When lithium orthotantalate (space group P63mc) is calculated with hybrid DFT (HSE06), the calculated bandgap is 7.02 eV. When Li3TaO4 (alloy, Fm-3m) is measured, the band gap is 4.65 eV. We ran HSEsol on olivine-type magnesium thioaluminate and found that its net magnetic moment μ is 0.00 μB per atom. We ran hybrid DFT (HSE06) on delafossite-type CuN2Nb and found that its calculated minimum direct band gap is 1.45 eV. We ran r2SCAN+rVV10 on CsSbSe3Sn (space group R3m) and found that its heat of formation is -0.64 eV atom⁻¹. We ran DFT (r2SCAN) on K4MnN3 (space group P-1) and found that its V/N is 26.0 Å³/atom. When Li5GaSe4 (space group P-42m) is calculated with HSEsol, the V/N is 21.2 Å³/atom. We ran HSEsol on BrRa2Sb (space group Fm-3m) and found that its calculated bandgap is 1.64 eV. When BaMg2Sb2 (space group P-3m1) is calculated with r2SCAN+rVV10, the reaction energy for Sb(s) loss is 1.88 eV per Sb atom. We ran DFT (r2SCAN) on O4RuV (space group I41md) and found that its heat of formation is -1.90 eV atom⁻¹. We ran DFT (r2SCAN) on AsCsMg (space group P4/nmm) and found that its mass per unit volume is 4.13 g/cc, its energy above the convex hull of competing phases is -144 meV atom⁻¹ and its cohesive energy (E_coh) is 2.59 eV atom⁻¹. When BaMn5O6 (space group C2) is calculated with r2SCAN+U, the net magnetic moment μ is 0.00 μB per atom. When Br2CSc2 (space group P-3m1) is calculated with hybrid DFT (HSE06), the calculated bandgap is 1.49 eV. When Bi2Pt2Sr (space group P21/m) is calculated with r2SCAN+rVV10, the calculated bandgap is 0.00 eV. Experiment gives Bi2Pt2Sr (CaBe2Ge2 type, P4/nmm) a band gap of 0 eV (a metal, no gap). When MoO3 (space group P4/ncc) is calculated with r2SCAN+U, the heat of formation is -1.88 eV atom⁻¹. As measured, MoO3 (orthorhombic, Pnma) has a formation enthalpy of -745 kJ/mol (298 K). We ran DFT (PBEsol) on Cu5KS4 (space group P-4m2) and found that its heat of formation is -0.40 eV atom⁻¹. When brownmillerite Co2O5Sr2 (space group Ima2) is calculated with r2SCAN+U, the V/N is 13.1 Å³/atom. Experimentally, Co2O5Sr2 (Ima2) has a volume of 13.36 Å³/atom (diffraction). We ran DFT (r2SCAN) on manganese nickel nitride (space group P4/mmm) and found that its V/N is 11.9 Å³/atom. Experimentally, Mn3NiN (Pm-3m) has a volume of 11.74 Å³/atom (diffraction). When CsLaRu2O7 (space group P4/mmm) is calculated with DFT (r2SCAN), the maximum local magnetic moment is 1.19 μ_B, the magnetization is 0.00 T and the energy of the lowest non-ferromagnetic order relative to the ferromagnetic state is -56 meV per magnetic atom. When HfO(OH)Cl (space group P21/m) is calculated with hybrid DFT (HSE06), the calculated Eg (with SOC) is 5.61 eV and the energy above the convex hull of competing phases is 64 meV atom⁻¹. When Ir2NbSn2Zr (space group R3m) is calculated with DFT (r2SCAN), the net magnetic moment μ is 0.00 μB per atom. We ran DFT (r2SCAN) on FORh (space group Pmn21) and found that its V/N is 11.1 Å³/atom. We ran DFT (r2SCAN) on BaLaMn2O6 (space group R-3) and found that its calculated bandgap is 0.71 eV. When ordered Na3Ta0.5Nb0.5Se4 (space group F-43m) is calculated with hybrid DFT (HSE06), the V/N is 45.8 Å³/atom. We ran r2SCAN+rVV10 on Na2Po2Zn (space group Ibam) and found that its mass per unit volume is 5.82 g/cc, its energy above the convex hull of competing phases is -4 meV atom⁻¹ and its cohesive energy (E_coh) is 2.45 eV atom⁻¹.